Computed values

* trigonal ordered HfSe1.5Te0.5 (P3m1), neutral V(Hf) (site 3 of 4), 36-atom cell: vdW-DF-C09 electronic DOS in a window of about ±0.4 eV centered on the Fermi energy 0.138 states/eV per atom
* Rh8Pd (I4/mmm), neutral Pd-on-Rh antisite (next to 2 Pd and 10 Rh), 27-atom cell: r²SCAN electronic DOS in a window of about ±0.4 eV centered on the Fermi energy 1.468 states/eV per atom
* tetragonal ZrTi2Mo (P4/mmm): mBEEF electronic DOS in a window of about ±0.4 eV centered on the Fermi energy 1.412 states/eV per atom
* tetragonal In5S8 (I-4m2), neutral V(S) (4-fold site), 26-atom cell: r2SCAN+D3(BJ)-ATM+SOC electronic DOS in a window of about ±0.4 eV centered on the Fermi energy 0.082 states/eV per atom
* trigonal Mo3SnS6Se2 (P3m1): HSE (remark: doubtful: the average over energy may be far from the value at the Fermi level itself, and can even change the other way) electronic DOS in a window of about ±0.4 eV centered on the Fermi energy 0.033 states/eV per atom
* tetragonal Mg12RhIn3 (P4/mmm), neutral H(i), 32-atom cell: vdW-DF-cx electronic DOS in a window of about ±0.4 eV centered on the Fermi energy 0.414 states/eV per atom
* rhombohedral Pd3AuBi6Sb2 (R-3): HSE03 electronic DOS in a window of about ±0.4 eV centered on the Fermi energy 0.394 states/eV per atom
* trigonal HfPt4Se10 (P-3m1), neutral V(Se) (site 3 of 5), 45-atom cell: rVV10 electronic DOS in a window of about ±0.4 eV centered on the Fermi energy 0.269 states/eV per atom
* orthorhombic Sr3PdP4 (Immm), Na(Sr) (8-fold site), 1 in 12: DFT-LDA electronic DOS in a window of about ±0.4 eV centered on the Fermi energy 0.330 states/eV per atom
* hexagonal Pt2Si3 (P63/mmc), Re(Pt), 6.25% Re: HSE electronic DOS in a window of about ±0.4 eV centered on the Fermi energy 0.225 states/eV per atom
* tetragonal Pd9AgZn2 (P4/mmm), neutral V(Zn), 48-atom cell: r²SCAN electronic DOS in a window of about ±0.4 eV centered on the Fermi energy 0.845 states/eV per atom
* cubic V4AlSe8 (F-43m): r²SCAN (remark: doubtful: the run may have ended in a false, metastable or unconverged electronic or spin state) electronic DOS in a window of about ±0.4 eV centered on the Fermi energy 0.386 states/eV per atom, electron spin polarization in an energy window around E_F 17.00 %, largest local spin magnetic moment μ_spin 1.358 μ_B
* RuWO5 (Amm2), under -0.75% of biaxial strain in the (100) plane (on the ordered crystal's own axes): GGA-PBEsol electronic DOS in a window of about ±0.4 eV centered on the Fermi energy 0.269 states/eV per atom
* CuO (P42/mmc): LDA+U electronic DOS in a window of about ±0.4 eV centered on the Fermi energy 0.515 states/eV per atom
* TaW3Mo4 (Pmmm), V substituting for Mo (next to 8 W), 1 in 16: GGA-PBEsol electronic DOS in a window of about ±0.4 eV centered on the Fermi energy 0.475 states/eV per atom
* C40 tantalum disilicide: HSE electronic DOS in a window of about ±0.4 eV centered on the Fermi energy 0.239 states/eV per atom, Voigt–Reuss–Hill shear modulus 159.4 GPa, polycrystalline Young's modulus (Hill) 378.4 GPa, elastic tensor component C11 390.2 GPa, elastic tensor component C12 84.28 GPa, elastic tensor component C13 91.87 GPa; vs measured: shear modulus 151 GPa (295 K, resonant ultrasound spectroscopy), Young's modulus 359 GPa (295 K, resonant ultrasound spectroscopy), C11 375.3 GPa (resonant ultrasound spectroscopy), C12 78.4 GPa (resonant ultrasound spectroscopy), C13 90.1 GPa (resonant ultrasound spectroscopy)
* tetragonal VCo2Pt (P4/mmm): GGA-PBEsol electronic DOS in a window of about ±0.4 eV centered on the Fermi energy 0.924 states/eV per atom, electron spin polarization in an energy window around E_F -20.38 %, largest local spin magnetic moment μ_spin 0.621 μ_B
* monoclinic TiMo2Al8 (Cm): r²SCAN electronic DOS in a window of about ±0.4 eV centered on the Fermi energy 0.405 states/eV per atom
* orthorhombic IrTaSi (Pnma), bismuth replacing iridium, 1 in 8: optB86b-vdW electronic DOS in a window of about ±0.4 eV centered on the Fermi energy 0.445 states/eV per atom
* tetragonal CaFePN (P4/nmm), Zr(Ca), 1 in 8: HSE electronic DOS in a window of about ±0.4 eV centered on the Fermi energy 0.188 states/eV per atom
* Nb3Si2 (P4/mbm), Cd substituting for Nb (4-fold site), 1 in 18: TPSS electronic DOS in a window of about ±0.4 eV centered on the Fermi energy 0.506 states/eV per atom
* hexagonal Ti3Ta2Ge3 (P63/mcm): GGA-PBEsol electronic DOS in a window of about ±0.4 eV centered on the Fermi energy 0.730 states/eV per atom
* monoclinic Sc3In2Te6 (C2/m): SOGGA11 electronic DOS in a window of about ±0.4 eV centered on the Fermi energy 0.255 states/eV per atom
* rocksalt gallium telluride, B(Te), 1 in 16: GGA-PBEsol electronic DOS in a window of about ±0.4 eV centered on the Fermi energy 0.353 states/eV per atom